DFT (PBEsol) run on NaAuTe (F-43m, #216) finished: lowest optical phonon at the zone centre (negative if imaginary) = 22.61 cm⁻¹
PET-MAD-S 1.6+D3(BJ) (machine-learned potential) run on 2H-tin disulfide (P-3m1, #164) (remark: without LO-TO splitting) finished: highest zone-center phonon frequency = 354 cm-1; vs expt.: highest zone-centre phonon 339 cm⁻¹ (single crystal, room-temperature far-infrared reflectivity)
DFT (r2SCAN) run on Hf2Mo (P-3m1) finished: formation energy = 0.05 eV/atom
DFT (r2SCAN) run on Cd3Zn3O2Te4 (Cm, #8) finished: density = 5.802 g/cm³, mean distance to the nearest neighbour = 2.325 Å, lattice constant a = 23.39 Å, lattice constant b = 3.975 Å, lattice constant c = 6.623 Å, β of the conventional cell = 90.33 °
DFT (r2SCAN) run on BaNbP2O8 (C2/m, #12), +2.25% axial strain in the [100] direction finished: lattice constant a = 8.607 Å, lattice constant b = 5.291 Å, lattice constant c = 7.840 Å, density = 3.920 g/cm³, mean distance to the nearest neighbour = 1.673 Å, shortest distance from P to its first shell of neighbours = 1.508 Å
WC run on TiW2Al2 (P4/mbm, #127) finished: density of states within about 0.2 eV of the Fermi level = 0.373 states/eV per atom
DFT (PBEsol) run on L12 TiCo3, biaxially strained by +2.4% in the (110) plane, cell otherwise fixed finished: density of states within about 0.2 eV of the Fermi level = 1.181 states/eV per atom, mean Fermi velocity = 2.320 10⁵ m/s, spin polarisation near the Fermi level = -70.63 %, largest spin moment on one atom = 1.105 μB, energy relative to the unstrained cell = 17.22 meV/atom, mean in-plane stress, positive in tension = 10.33 GPa
SevenNet-l3i5+D3(BJ) (machine-learned potential) run on AgBiOSe (P4/nmm, #129), under biaxial strain of -3% in the (110) plane finished: volume = 18.1 Å³/atom